r2SCAN+D3(BJ) predicts that a neutral Ga vacancy in zinc-blende GaP [F-43m] (32-atom cell) (remark: doubtful: the moment doesn't fit the electron count, so bands are partly filled on this k-mesh) has a net magnetic moment of the simulation cell (spin only) of 1.889 Bohr magnetons and a maximum site-projected spin moment of 0.199 Bohr magnetons.

HSEsol predicts that hexagonal Al₂B₂P₃N [P6̄m2, no. 187] has a calculated electronic band gap of 1.57 eV.

WC predicts that the (110) surface of Th [Fm-3m] (8.8 Å film) has a N(E) within ~0.2 eV of E_F of 1.584 states/eV per atom.

MACE-MPA-0 (machine-learned potential) gives the (100) monoclinic ZnPtZr₄ surface [C2/m, no. 12] (10.7 Å thin film) a surface energy per unit area of 1.90 J/m2.

MACE-MPA-0 (machine-learned potential) gives copper replacing zinc in rhombohedral ordered Mg₀.₈Zn₀.₂O [R3̄m, no. 166] (1/4 substitution) a ΔE_sub of 1.86 eV.

DFT-LDA predicts that the (100) surface of SrPd2As2 [I4/mmm] (8.7 Å film) (remark: doubtful) has a N(E) within ~0.2 eV of E_F of 0.398 states/eV per atom.

GGA-PBE gives AuAlC2N4 [C2/m] a compression modulus of 89 GPa.

r2SCAN+rVV10 gives a neutral sodium monovacancy (site 7 of 7) in triclinic Al₃Na₇O₈ [P1̄, no. 2] (periodic cell with 36 atoms) a calculated largest energy gap near the Fermi level of 3.553 eV and a calculated electronic gap between occupied and empty levels of 0.000 eV.

r²SCAN gives nitrogen replacing oxygen in cubic perovskite TaKO₃ (4.17% N-doped) a calculated largest energy gap near the Fermi level of 1.593 eV and a calculated electronic gap between occupied and empty levels of 0.000 eV. In experiments on undoped TaKO3 (Pm-3m), the band gap is 3.55 eV (295 K, spectroscopic ellipsometry).

GGA-PBEsol gives tetragonal PbCsBr₃ [I4/mcm, no. 140] an E_f of -1.42 eV per atom.

SevenNet-0 (machine-learned potential) predicts that triclinic W₂CuLiNaO₈ [P1, no. 1] has a transverse wave speed c_T in a polycrystalline solid of 2.281 km/s and an elastic Debye temperature θ_D of 330.5 K.

PET-OMat-S (machine-learned potential) predicts that orthorhombic Ni₃Co₂Gd [Cmmm, no. 65] (remark: not the ground state) has an E_f of -0.20 eV per atom.

DFT-LDA predicts that M'-TaYO₄ [P2/c, no. 13] has a volume of 11.8 Å³ per atom. Measurements on it find a volume of 12.25 Å³/atom (diffraction).

GGA-PBEsol gives tetragonal Al₂AsPO₈ [I4̄, no. 82] an AlAsO₄–AlPO₄ mixing energy (I4̄ endmembers as reference) of 1.617 meV atom⁻¹.

LAK gives monoclinic ordered SnS₁.₂₅Se₀.₇₅ [Pm, no. 6] (remark: doubtful: it includes the strain energy of another functional's geometry) an E_f of -0.42 eV per atom.

DFT-LDA gives a neutral boron monovacancy (2-fold site) in monoclinic GaB₂N₂As [Cm, no. 8] (36-atom supercell, referenced to the pure elements) an E_f of 0.74 eV.

r2SCAN+D3(BJ) predicts that a neutral chlorine monovacancy (site 1 of 2) in a sheet of ordered ZrNCl₀.₇₅Br₀.₂₅ (36-atom supercell, referenced to the pure elements) (remark: doubtful: it includes the strain energy of another functional's geometry) has an E_f of 4.57 eV.

PBE+D3(BJ) gives hexagonal ordered InSe₀.₅S₀.₅ [P6̄m2, no. 187] a unit-cell parameter a of 3.945 Å and a c of 16.42 Å.

MACE-MPA-0 (machine-learned potential) predicts that monoclinic Ru₅Ni₃Ge₂Si₂ [Pm, no. 6] has a volume of 12.8 Å³ per atom.

r2SCAN+D3(BJ) predicts that hydrogen replacing oxygen in ilmenite-type NbLiO₃ (1/24 substitution) (remark: doubtful: it includes the strain energy of another functional's geometry) has a ΔE_sub of 4.99 eV.

GGA-PBEsol predicts that the (110) cubic BiLiMg surface [F4̄3m, no. 216] (9.2 Å thin film) (remark: doubtful: the cells may differ in a second way, such as a distortion that only some of them made, so their differences needn't come from the stated change) has a surface energy per unit area of 0.08 J/m2.

r2SCAN+rVV10 gives monoclinic MnPS₃ [C2/m, no. 12] (remark: not the ground state) an avg. interlayer spacing of 6.488 Å.

MACE-MPA-0+D3(BJ) (machine-learned potential) gives rhombohedral ordered InAs₀.₆Sb₀.₄ [R3m, no. 160] a second-order elastic constant C44 of 14.92 GPa.

r2SCAN+D3(BJ) gives a nanosheet of rhombohedral ordered InTe₀.₅Se₀.₅ [R3m, no. 160] (number of layers: 2) (remark: doubtful) an E_vac − E_CBM of 4.10 eV.